First-principles data

Compound & Space group & System & observed & Method & Remark & Result \\
\hline
B2 cesium bromide & - & - & - & r²SCAN & doubtful & hole mass (harmonic mean over directions) 1.331 m_e \\
monoclinic Mo4SSe7 & Pm & - & - & PBE+D3(BJ) & - & hole mass (harmonic mean over directions) 0.908 m_e \\
cubic Bi2Hg3 & Pn-3m & - & - & r²SCAN & doubtful: it includes the strain energy of another functional's geometry & formation energy 0.3 eV/atom \\
Pb2AsTaS6 & C2/m & - & - & PBE & - & density 6.204 g/cm³; mean distance to the nearest neighbour 2.555 Å; lattice constant a 11.85 Å; lattice constant b 6.879 Å; lattice constant c 7.003 Å; β of the conventional cell 126.0 ° \\
InOOH-type HO2Sc & - & - & - & GW (G0W0@PBE) & - & calculated smallest direct gap 6.937 eV \\
orthorhombic CoNiRuTa & Pmmm & - & - & PBEsol & - & density 13.13 g/cm³; mean distance to the nearest neighbour 2.607 Å; lattice constant a 3.660 Å; lattice constant b 3.714 Å; lattice constant c 3.719 Å; mean distance from the Ni site to its 12 nearest neighbours 2.615 Å \\
h-boron nitride & P63/mmc & - & a = 2.51, c = 6.69 Å (hexagonal, 293 K), density = 2.27 g/cm³ (h-BN) & rev-vdW-DF2 & - & lattice constant a 2.512 Å; lattice constant c 6.585 Å; density 2.291 g/cm³; mean distance to the nearest neighbour 1.450 Å; shortest distance from N to its first shell of neighbours 1.450 Å; longest distance from N to its first shell of neighbours 1.450 Å \\
InCuH2O2 & P-4m2 & - & - & PBE+D3(BJ) & doubtful & density of states within about 0.2 eV of the Fermi level 0.098 states/eV per atom \\
cubic AlMnNiSn & F-43m & - & - & AM05 & - & magnetic moment 0.9 μB/atom \\
orthorhombic lead sulfate (PbSO4) & Pmn21 & - & PbSO4 (anglesite, Pnma): density = 6.2 g/cm³ & PBEsol & - & density 5.629 g/cm³; mean distance to the nearest neighbour 1.650 Å; lattice constant a 7.331 Å; lattice constant b 4.916 Å; lattice constant c 4.964 Å; mean distance from the Pb site to its 6 nearest neighbours 2.621 Å \\
orthorhombic Si8Ti3V & C222 & - & - & SCAN & doubtful: it includes the strain energy of another functional's geometry & formation energy -0.5 eV/atom \\
tetragonal tin selenide (SnSe) & P4/nmm & - & SnSe (Fm-3m): volume = 27.27 Å³/atom (diffraction) & rev-vdW-DF2 & - & volume 28 Å³/atom \\
Pt8GeSi7 & Pm & -3% uniaxial strain along [001], other dimensions held & - & PBEsol & - & mean distance to the nearest neighbour 2.408 Å; shortest distance from Ge to its first shell of neighbours 2.477 Å; longest distance from Ge to its first shell of neighbours 2.846 Å \\
HgSe & P3121 & on the lattice of HgS & - & PBEsol & doubtful & density of states within about 0.2 eV of the Fermi level 0.418 states/eV per atom \\
trigonal GeSi & P3m1 & +2.4% biaxial strain parallel to (0001) & Si0.5Ge0.5 (diamond-type random alloy, Fd-3m): highest zone-centre phonon = 490 cm⁻¹ (film, 300 K, Raman scattering) & PBEsol & without LO-TO splitting & highest zone-center phonon 450 cm-1 \\
TiSnS2Se2 & Cm & -1.2% uniaxial strain along [100] & - & PBE & doubtful: the average over energy may be far from the value at the Fermi level itself, and can even change the other way & density of states within about 0.4 eV of the Fermi level 0.262 states/eV per atom \\
rhombohedral Sb2Se2Te & R-3m & +1% biaxial strain parallel to (0001) & - & PBE+D3(BJ) & without LO-TO splitting & highest zone-center phonon 188 cm-1 \\
B5P3As2 & R3m & +3% uniaxial strain along [0001] & - & HSE06 & - & calculated smallest direct gap 3.455 eV \\
B2 MnNi & - & - & - & SevenNet-l3i5 (machine-learned potential) & without LO-TO splitting & highest zone-center phonon 223 cm-1 \\
CrTiRu2O8 & P2/m & - & - & PET-MAD-S 1.6 (machine-learned potential) & - & lowest optical phonon at the zone centre (negative if imaginary) 121.7 cm⁻¹ \\
orthorhombic GeNi2Si & Pmm2 & - & - & PBE & - & longest distance from Si to its first shell of neighbours 2.773 Å \\
hexagonal FH2La & P6/mmm & - & - & PBEsol & - & shear modulus (Hill average) 22.52 GPa; Young's modulus (Hill average) 59.98 GPa; elastic constant C11 107.6 GPa; elastic constant C12 31.79 GPa; elastic constant C13 9.08 GPa \\
Ba3SrZr2O8 & Amm2 & +3% uniaxial strain along [001] & - & SevenNet-l3i5 (machine-learned potential) & - & energy relative to the unstrained cell 6.861 meV/atom; uniaxial stress, positive in tension 4.074 GPa \\
MoTe2 & P21/m & - & MoTe2 (P63/mmc): volume = 24.96 Å³/atom (diffraction) & LDA & - & volume 25 Å³/atom \\
trigonal AgBr2Cu & P3m1 & +1% biaxial strain parallel to (0001) & - & GFN1-xTB (tight binding) & - & energy relative to the unstrained cell 0.822 meV/atom; mean in-plane stress, positive in tension 0.472 GPa \\
cubic Cs2GeI6 & Fm-3m & uniaxial strain ε = -3.6% along [110] & - & PBE & - & volume 45 Å³/atom \\
monoclinic Ni3SbSn3 & Cm & - & - & PBEsol & - & calculated band gap 0.0 eV \\
AlAs2Cl2Nb & - & 2D sheet, lattice parameters set to AlNbAs2Br2 values & - & PBEsol & doubtful & electron affinity 5.0 eV \\
CrO3 & Ama2 & - & - & PBE+D3(BJ) & doubtful & hole mass (harmonic mean over directions) 2.548 m_e \\
rhombohedral Al3O6Y & R3 & - & - & GW (G0W0@PBE) & - & calculated band gap 7.5 eV \\
orthorhombic Co5F12Hg & Cmmm & - & - & PBE+U & - & magnetic moment 0.8 μB/atom \\
FeCoO4 & - & sheet & - & PBEsol & - & work function 7.5 eV \\